Computed values

[PBEsol, harmonic] cesium indium fluoride (CsInF₃) [Fm-3m, cubic]: lowest optical phonon at Γ (negative if imaginary) by PBEsol = -42 cm⁻¹, highest phonon at Γ without the LO shift by PBEsol = 453 cm⁻¹, lowest phonon among the waves that double the cell (negative if imaginary) by PBEsol = -35 cm⁻¹, most imaginary phonon (negative, or 0 if there is none) by PBEsol = -42 cm⁻¹, top of the phonon spectrum by PBEsol = 454 cm⁻¹
[PBEsol, harmonic] BaSr2Bi2 [P-3m1]: lowest optical phonon at Γ (negative if imaginary) by PBEsol = 55 cm⁻¹, highest phonon at Γ without the LO shift by PBEsol = 113 cm⁻¹, lowest phonon among the waves that double the cell (negative if imaginary) by PBEsol = 26 cm⁻¹, most imaginary phonon (negative, or 0 if there is none) by PBEsol = 0 cm⁻¹, top of the phonon spectrum by PBEsol = 130 cm⁻¹, mean phonon frequency by PBEsol = 76 cm⁻¹
[PBEsol, harmonic] K₃SbS₄ [I-43m, cubic]: lowest optical phonon at Γ (negative if imaginary) by PBEsol = 63 cm⁻¹, highest phonon at Γ without the LO shift by PBEsol = 350 cm⁻¹, lowest phonon among the waves that double the cell (negative if imaginary) by PBEsol = -38 cm⁻¹, most imaginary phonon (negative, or 0 if there is none) by PBEsol = -38 cm⁻¹, top of the phonon spectrum by PBEsol = 369 cm⁻¹; vs lab value: K3SbS4 (Cmc21): highest zone-centre phonon 390 cm⁻¹ (powder, Raman)
[PBEsol, harmonic] CdCN₂ [R-3m, rhombohedral]: lowest optical phonon at Γ (negative if imaginary) by PBEsol = 189 cm⁻¹, highest phonon at Γ without the LO shift by PBEsol = 2016 cm⁻¹, lowest phonon among the waves that double the cell (negative if imaginary) by PBEsol = 37 cm⁻¹, most imaginary phonon (negative, or 0 if there is none) by PBEsol = 0 cm⁻¹, top of the phonon spectrum by PBEsol = 2190 cm⁻¹, mean phonon frequency by PBEsol = 509 cm⁻¹
[PBEsol, harmonic] sodium barium oxide (Na₄BaO₃) [I-4m2, tetragonal]: lowest optical phonon at Γ (negative if imaginary) by PBEsol = 67 cm⁻¹, highest phonon at Γ without the LO shift by PBEsol = 414 cm⁻¹, lowest phonon among the waves that double the cell (negative if imaginary) by PBEsol = 31 cm⁻¹, most imaginary phonon (negative, or 0 if there is none) by PBEsol = 0 cm⁻¹, top of the phonon spectrum by PBEsol = 434 cm⁻¹, mean phonon frequency by PBEsol = 221 cm⁻¹
[PBEsol, harmonic] thallium magnesium tin telluride (Tl₂MgSnTe₄) [I-42m, tetragonal], element: Tl: lowest optical phonon at Γ (negative if imaginary) by PBEsol = 27 cm⁻¹, highest phonon at Γ without the LO shift by PBEsol = 248 cm⁻¹, lowest phonon among the waves that double the cell (negative if imaginary) by PBEsol = 19 cm⁻¹, most imaginary phonon (negative, or 0 if there is none) by PBEsol = 0 cm⁻¹, top of the phonon spectrum by PBEsol = 253 cm⁻¹, mean phonon frequency by PBEsol = 91 cm⁻¹
[PBEsol, harmonic] strontium aluminum carbide (Sr₃Al₂C₁₂) [P-6m2, hexagonal], element: C: lowest optical phonon at Γ (negative if imaginary) by PBEsol = 51 cm⁻¹, highest phonon at Γ without the LO shift by PBEsol = 1480 cm⁻¹, lowest phonon among the waves that double the cell (negative if imaginary) by PBEsol = 27 cm⁻¹, most imaginary phonon (negative, or 0 if there is none) by PBEsol = 0 cm⁻¹, top of the phonon spectrum by PBEsol = 1480 cm⁻¹, mean phonon frequency by PBEsol = 650 cm⁻¹
[PBEsol, harmonic] cesium aluminum fluoride (Cs₃Al₂F₉) [R3m, rhombohedral]: lowest optical phonon at Γ (negative if imaginary) by PBEsol = 51 cm⁻¹, highest phonon at Γ without the LO shift by PBEsol = 671 cm⁻¹, lowest phonon among the waves that double the cell (negative if imaginary) by PBEsol = 30 cm⁻¹, most imaginary phonon (negative, or 0 if there is none) by PBEsol = 0 cm⁻¹, top of the phonon spectrum by PBEsol = 696 cm⁻¹, mean phonon frequency by PBEsol = 260 cm⁻¹
[PBEsol, harmonic] rubidium beryllium phosphide (RbBeP) [C2/m, monoclinic]: lowest optical phonon at Γ (negative if imaginary) by PBEsol = 47 cm⁻¹, highest phonon at Γ without the LO shift by PBEsol = 704 cm⁻¹, lowest phonon among the waves that double the cell (negative if imaginary) by PBEsol = 24 cm⁻¹, most imaginary phonon (negative, or 0 if there is none) by PBEsol = 0 cm⁻¹, top of the phonon spectrum by PBEsol = 723 cm⁻¹, mean phonon frequency by PBEsol = 260 cm⁻¹
[PBEsol, harmonic] BiXeBr3 [I4132], element: Xe: lowest optical phonon at Γ (negative if imaginary) by PBEsol = 10 cm⁻¹, highest phonon at Γ without the LO shift by PBEsol = 156 cm⁻¹, lowest phonon among the waves that double the cell (negative if imaginary) by PBEsol = 9 cm⁻¹, most imaginary phonon (negative, or 0 if there is none) by PBEsol = 0 cm⁻¹, top of the phonon spectrum by PBEsol = 171 cm⁻¹, mean phonon frequency by PBEsol = 73 cm⁻¹
[PBEsol, harmonic] calcium nickel arsenide (CaNi₂As₂) [I4/mmm, tetragonal], element: Ni: lowest optical phonon at Γ (negative if imaginary) by PBEsol = 38 cm⁻¹, highest phonon at Γ without the LO shift by PBEsol = 252 cm⁻¹, lowest phonon among the waves that double the cell (negative if imaginary) by PBEsol = 45 cm⁻¹, most imaginary phonon (negative, or 0 if there is none) by PBEsol = 0 cm⁻¹, top of the phonon spectrum by PBEsol = 254 cm⁻¹, mean phonon frequency by PBEsol = 168 cm⁻¹
[PBEsol, harmonic] aluminum vanadium oxide (AlVO₄) [I-4, tetragonal]: lowest optical phonon at Γ (negative if imaginary) by PBEsol = 26 cm⁻¹, highest phonon at Γ without the LO shift by PBEsol = 1033 cm⁻¹, lowest phonon among the waves that double the cell (negative if imaginary) by PBEsol = 12 cm⁻¹, most imaginary phonon (negative, or 0 if there is none) by PBEsol = 0 cm⁻¹, top of the phonon spectrum by PBEsol = 1066 cm⁻¹, mean phonon frequency by PBEsol = 436 cm⁻¹
[PBEsol, harmonic] lanthanum platinum germanide (LaPtGe) [P-6m2, hexagonal]: lowest optical phonon at Γ (negative if imaginary) by PBEsol = 96 cm⁻¹, highest phonon at Γ without the LO shift by PBEsol = 194 cm⁻¹, lowest phonon among the waves that double the cell (negative if imaginary) by PBEsol = -41 cm⁻¹, most imaginary phonon (negative, or 0 if there is none) by PBEsol = -41 cm⁻¹, top of the phonon spectrum by PBEsol = 221 cm⁻¹
[PBEsol, harmonic] K5Na3S4 [P-42m]: lowest optical phonon at Γ (negative if imaginary) by PBEsol = 73 cm⁻¹, highest phonon at Γ without the LO shift by PBEsol = 212 cm⁻¹, lowest phonon among the waves that double the cell (negative if imaginary) by PBEsol = 46 cm⁻¹, most imaginary phonon (negative, or 0 if there is none) by PBEsol = 0 cm⁻¹, top of the phonon spectrum by PBEsol = 252 cm⁻¹, mean phonon frequency by PBEsol = 138 cm⁻¹
[PBEsol, harmonic] potassium cadmium phosphide (KCdP) [P6₃/mmc, hexagonal], element: K: lowest optical phonon at Γ (negative if imaginary) by PBEsol = 47 cm⁻¹, highest phonon at Γ without the LO shift by PBEsol = 279 cm⁻¹, lowest phonon among the waves that double the cell (negative if imaginary) by PBEsol = 31 cm⁻¹, most imaginary phonon (negative, or 0 if there is none) by PBEsol = 0 cm⁻¹, top of the phonon spectrum by PBEsol = 315 cm⁻¹, mean phonon frequency by PBEsol = 140 cm⁻¹
[PBEsol, harmonic] ThOF2 [P21/m], element: Th: lowest optical phonon at Γ (negative if imaginary) by PBEsol = 102 cm⁻¹, highest phonon at Γ without the LO shift by PBEsol = 565 cm⁻¹, lowest phonon among the waves that double the cell (negative if imaginary) by PBEsol = 28 cm⁻¹, most imaginary phonon (negative, or 0 if there is none) by PBEsol = 0 cm⁻¹, top of the phonon spectrum by PBEsol = 632 cm⁻¹, mean phonon frequency by PBEsol = 270 cm⁻¹
[PBEsol, harmonic] TiCa₂GeO₆ [R-3, rhombohedral]: lowest optical phonon at Γ (negative if imaginary) by PBEsol = 21 cm⁻¹, highest phonon at Γ without the LO shift by PBEsol = 812 cm⁻¹, lowest phonon among the waves that double the cell (negative if imaginary) by PBEsol = 71 cm⁻¹, most imaginary phonon (negative, or 0 if there is none) by PBEsol = 0 cm⁻¹, top of the phonon spectrum by PBEsol = 812 cm⁻¹, mean phonon frequency by PBEsol = 346 cm⁻¹
[PBEsol, harmonic] thallium radium protactinium oxide (TlRa₂PaO₆) [R-3, rhombohedral]: lowest optical phonon at Γ (negative if imaginary) by PBEsol = -17 cm⁻¹, highest phonon at Γ without the LO shift by PBEsol = 684 cm⁻¹, lowest phonon among the waves that double the cell (negative if imaginary) by PBEsol = 39 cm⁻¹, top of the phonon spectrum by PBEsol = 684 cm⁻¹
[PBEsol, harmonic] ordered Rb₀.₈Li₀.₂Cl [P4/m, tetragonal], element: Li: lowest optical phonon at Γ (negative if imaginary) by PBEsol = 43 cm⁻¹, highest phonon at Γ without the LO shift by PBEsol = 255 cm⁻¹, lowest phonon among the waves that double the cell (negative if imaginary) by PBEsol = 24 cm⁻¹, most imaginary phonon (negative, or 0 if there is none) by PBEsol = 0 cm⁻¹, top of the phonon spectrum by PBEsol = 299 cm⁻¹, mean phonon frequency by PBEsol = 111 cm⁻¹
[PBEsol, harmonic] ordered Rb₀.₅K₀.₅Br [Fm-3m, cubic]: lowest optical phonon at Γ (negative if imaginary) by PBEsol = 80 cm⁻¹, highest phonon at Γ without the LO shift by PBEsol = 88 cm⁻¹, lowest phonon among the waves that double the cell (negative if imaginary) by PBEsol = 45 cm⁻¹, most imaginary phonon (negative, or 0 if there is none) by PBEsol = 0 cm⁻¹, top of the phonon spectrum by PBEsol = 136 cm⁻¹, mean phonon frequency by PBEsol = 75 cm⁻¹
[PBEsol, harmonic] rubidium lithium yttrium phosphide (Rb₂LiYP₂) [P-4m2, tetragonal]: lowest optical phonon at Γ (negative if imaginary) by PBEsol = 63 cm⁻¹, highest phonon at Γ without the LO shift by PBEsol = 337 cm⁻¹, lowest phonon among the waves that double the cell (negative if imaginary) by PBEsol = 32 cm⁻¹, most imaginary phonon (negative, or 0 if there is none) by PBEsol = 0 cm⁻¹, top of the phonon spectrum by PBEsol = 362 cm⁻¹, mean phonon frequency by PBEsol = 168 cm⁻¹
[PBEsol, harmonic] KBrF₂ [P4/mmm, tetragonal]: lowest optical phonon at Γ (negative if imaginary) by PBEsol = -4 cm⁻¹, highest phonon at Γ without the LO shift by PBEsol = 480 cm⁻¹, lowest phonon among the waves that double the cell (negative if imaginary) by PBEsol = -38 cm⁻¹, most imaginary phonon (negative, or 0 if there is none) by PBEsol = -38 cm⁻¹, top of the phonon spectrum by PBEsol = 531 cm⁻¹
[PBEsol, harmonic] BiGaO3 [Cm]: lowest optical phonon at Γ (negative if imaginary) by PBEsol = 74 cm⁻¹, highest phonon at Γ without the LO shift by PBEsol = 631 cm⁻¹, lowest phonon among the waves that double the cell (negative if imaginary) by PBEsol = 6 cm⁻¹, most imaginary phonon (negative, or 0 if there is none) by PBEsol = 0 cm⁻¹, top of the phonon spectrum by PBEsol = 702 cm⁻¹, mean phonon frequency by PBEsol = 307 cm⁻¹
[PBEsol, harmonic] Ca₃NF₃ [Pm-3m, cubic]: lowest optical phonon at Γ (negative if imaginary) by PBEsol = 140 cm⁻¹, highest phonon at Γ without the LO shift by PBEsol = 365 cm⁻¹, lowest phonon among the waves that double the cell (negative if imaginary) by PBEsol = 97 cm⁻¹, most imaginary phonon (negative, or 0 if there is none) by PBEsol = 0 cm⁻¹, top of the phonon spectrum by PBEsol = 536 cm⁻¹, mean phonon frequency by PBEsol = 248 cm⁻¹
[PBEsol, harmonic] NaLiLu2O4 [R3m], element: Lu: lowest optical phonon at Γ (negative if imaginary) by PBEsol = 37 cm⁻¹, highest phonon at Γ without the LO shift by PBEsol = 694 cm⁻¹, lowest phonon among the waves that double the cell (negative if imaginary) by PBEsol = 20 cm⁻¹, most imaginary phonon (negative, or 0 if there is none) by PBEsol = 0 cm⁻¹, top of the phonon spectrum by PBEsol = 738 cm⁻¹, mean phonon frequency by PBEsol = 296 cm⁻¹
[PBEsol, harmonic] lithium silver gold oxide (Li₂AgAuO₄) [P4₂/mnm, tetragonal], element: Li: lowest optical phonon at Γ (negative if imaginary) by PBEsol = 61 cm⁻¹, highest phonon at Γ without the LO shift by PBEsol = 647 cm⁻¹, lowest phonon among the waves that double the cell (negative if imaginary) by PBEsol = 26 cm⁻¹, most imaginary phonon (negative, or 0 if there is none) by PBEsol = 0 cm⁻¹, top of the phonon spectrum by PBEsol = 667 cm⁻¹, mean phonon frequency by PBEsol = 378 cm⁻¹
[PBEsol, harmonic] radium strontium oxide (Ra₇SrO₈) [P4/mmm, tetragonal]: lowest optical phonon at Γ (negative if imaginary) by PBEsol = -93 cm⁻¹, highest phonon at Γ without the LO shift by PBEsol = 431 cm⁻¹, lowest phonon among the waves that double the cell (negative if imaginary) by PBEsol = -93 cm⁻¹, most imaginary phonon (negative, or 0 if there is none) by PBEsol = -93 cm⁻¹, top of the phonon spectrum by PBEsol = 452 cm⁻¹
[PBEsol, harmonic] barium copper thorium telluride (BaCu₂ThTe₄) [C2/m, monoclinic], element: Cu: lowest optical phonon at Γ (negative if imaginary) by PBEsol = 33 cm⁻¹, highest phonon at Γ without the LO shift by PBEsol = 167 cm⁻¹, lowest phonon among the waves that double the cell (negative if imaginary) by PBEsol = 12 cm⁻¹, most imaginary phonon (negative, or 0 if there is none) by PBEsol = 0 cm⁻¹, top of the phonon spectrum by PBEsol = 174 cm⁻¹, mean phonon frequency by PBEsol = 99 cm⁻¹
[PBEsol, harmonic] barium platinum oxide (BaPtO₃) [P6₃/mmc, hexagonal]: lowest optical phonon at Γ (negative if imaginary) by PBEsol = -60 cm⁻¹, highest phonon at Γ without the LO shift by PBEsol = 600 cm⁻¹, lowest phonon among the waves that double the cell (negative if imaginary) by PBEsol = -54 cm⁻¹, most imaginary phonon (negative, or 0 if there is none) by PBEsol = -60 cm⁻¹, top of the phonon spectrum by PBEsol = 600 cm⁻¹
[PBEsol, harmonic] NaLi5F6 [P-3m1]: lowest optical phonon at Γ (negative if imaginary) by PBEsol = 86 cm⁻¹, highest phonon at Γ without the LO shift by PBEsol = 607 cm⁻¹, lowest phonon among the waves that double the cell (negative if imaginary) by PBEsol = 44 cm⁻¹, most imaginary phonon (negative, or 0 if there is none) by PBEsol = 0 cm⁻¹, top of the phonon spectrum by PBEsol = 612 cm⁻¹, mean phonon frequency by PBEsol = 296 cm⁻¹
[PBEsol, harmonic] GdNiZnGa₃ intermetallic [Cmcm, orthorhombic]: lowest optical phonon at Γ (negative if imaginary) by PBEsol = 81 cm⁻¹, highest phonon at Γ without the LO shift by PBEsol = 283 cm⁻¹, lowest phonon among the waves that double the cell (negative if imaginary) by PBEsol = 44 cm⁻¹, most imaginary phonon (negative, or 0 if there is none) by PBEsol = 0 cm⁻¹, top of the phonon spectrum by PBEsol = 284 cm⁻¹, mean phonon frequency by PBEsol = 147 cm⁻¹
[PBEsol, harmonic] Ba3Er4O9 [R3]: lowest optical phonon at Γ (negative if imaginary) by PBEsol = 35 cm⁻¹, highest phonon at Γ without the LO shift by PBEsol = 667 cm⁻¹, lowest phonon among the waves that double the cell (negative if imaginary) by PBEsol = 22 cm⁻¹, most imaginary phonon (negative, or 0 if there is none) by PBEsol = 0 cm⁻¹, top of the phonon spectrum by PBEsol = 667 cm⁻¹, mean phonon frequency by PBEsol = 253 cm⁻¹